First-principles data

Formula & Space group & System & Functional & Remark & Cell volume per atom [Å³/atom] & observed \\
\hline
PbAl2SnO6 & R32 & - & MACE-MPA-0 (machine-learned potential) & - & 11.1 & - \\
Al$_{3}$GePd$_{4}$ & R3, no. 146 & - & DFT (r2SCAN) & - & 14.6 & - \\
SeSn & F-43m, no. 216 & - & DFT-PBEsol & - & 36.9 & SeSn (Fm-3m): volume = 27.27 Å³/atom (diffraction) \\
CSi$_{3}$ & R3m, no. 160 & under uniaxial strain of -4.5% in the [1-100] direction & DFT-PBE & - & 14.3 & - \\
Ba$_{2}$O$_{6}$SnTi & Amm2, no. 38 & under uniaxial strain of +1.5% in the [001] direction & DFT (r2SCAN) & - & 13.8 & - \\
CuInO$_{2}$ & P4mm, no. 99 & - & AM05 & doubtful & 11.8 & CuInO2 (R-3m): volume = 13.60 Å³/atom (diffraction) \\
Al$_{12}$CuIr$_{3}$ & Pmm2, no. 25 & - & DFT (r2SCAN) & - & 15.2 & - \\
FeAs2 & Pnnm & - & DFT-PBE & - & 15.4 & volume = 15.23 Å³/atom (diffraction) \\
Al$_{2}$As$_{3}$Ga$_{4}$P$_{3}$ & P3m1, no. 156 & under uniaxial strain of -1% in the [11-20] direction & DFT (r2SCAN) & - & 21.4 & - \\
AuCo & R-3m, no. 166 & - & AM05 & - & 14.1 & - \\
TiTa2NbSi8 & Pmm2 & - & DFT (r2SCAN) & - & 14.7 & - \\
MoSTe & F-43m, no. 216 & - & DFT (r2SCAN) & - & 22.7 & - \\